Calculated properties

Q: What does r2SCAN give for the (100) surface of YScInN3 in C2/m (9.8 Å film)?
A: The surface energy σ is 2.39 J/m^2.

Q: What does PBE give for TlBi2 in P6/mmm, no. 191?
A: The density of states N(E) averaged over approximately EF ± 0.4 eV is 0.441 states/eV per atom.

Q: What does PBEsol give for the rock-salt LaAs (001) surface (thickness t = 12.4 Å) (remark: doubtful: it includes the strain energy of another functional's geometry)?
A: The surface energy σ is 0.66 J/m^2.

Q: What does LDA give for Ti2Pt2GeSi in P-4m2, no. 115 (with -0.75% equibiaxial strain applied parallel to (001))?
A: The computed largest energy gap near the Fermi level is 0.839 eV and the computed highest occupied to lowest unoccupied eigenvalue gap is 0.839 eV.

Task: estimate the PBE result for a neutral vacant In site (Va_In) in InAlO3 in R3c, no. 161 (40-atom supercell).
Answer: mean outward relaxation of the nearest neighbours around the defect 0.139 Å and maximum atomic displacement in the host lattice 0.194 Å

Q: What does PET-OMAD-S (machine-learned potential) give for TiMoN2 in P-6m2, no. 187?
A: The lowest ω_opt(Γ) (< 0 if imaginary) is 229.5 cm-1.

Q: What does PBEsol give for Mg2HfSiAs4 in I-4, no. 82?
A: The electron effective mass m* is 0.43 m_0.

Q: What does PBE+D3(BJ) give for the Mg3ZnO4 (010) surface in C2/m, no. 12 (thickness t = 7.6 Å)?
A: The ionization energy is 4.59 eV.

Q: What does PBEsol give for the neutral C self-interstitial (C_i) in WMoC2 in Pmm2, no. 25 (32-atom supercell)?
A: The density of states N(E) averaged over approximately EF ± 0.4 eV is 0.198 states/eV per atom.

Task: estimate the MACE-MPA-0 (machine-learned potential) result for Na6SbPS8 in P-4, no. 81.
Answer: vt (polycrystal) 1.392 km s⁻¹ and ΘD (elastic) 164.8 K

Task: estimate the rev-vdW-DF2 result for Sn2Ge2Se3Te in Pm, no. 6.
Answer: cell parameter a 4.301 Å, b 4.163 Å, c 11.99 Å, crystallographic density Dx 5.852 g cm⁻³, mean nearest-neighbour (NN) spacing 2.721 Å and angle β between the conventional lattice vectors a and c 99.01 degrees

Q: What does HSE06@PBE give for orthorhombic tridymite (SiO2) in C2221?
A: The computed lowest direct bandgap is 7.448 eV.
As measured, SiO2 (P42/mnm) has an optical gap of 8.75 eV (single crystal, 290 K, optical absorption threshold).

Q: What does PBE+D3(BJ) give for GeSi2N4 in Cc, no. 9?
A: The computed largest energy gap near the Fermi level is 3.326 eV and the computed highest occupied to lowest unoccupied eigenvalue gap is 3.326 eV.

Q: What does PET-OMat-S (machine-learned potential) give for the Na3HF2 (100) surface in C2/m, no. 12 (thickness t = 15.1 Å)?
A: The surface energy σ is 0.54 J/m^2.

Q: What does PET-MAD-S 1.6 (machine-learned potential) give for B on the Si site (B_Si) (site 1 of 2) in SnSi4Ge5 in I-4m2, no. 119 (substitution level 1/12)?
A: The energy of substitution is 0.77 eV.

Task: estimate the PBEsol result for Ga3Sc2AlP3N3 in Cm, no. 8.
Answer: average nearest-neighbor distance around N (CN = 4) 1.993 Å and average nearest-neighbor distance around P (CN = 4) 2.449 Å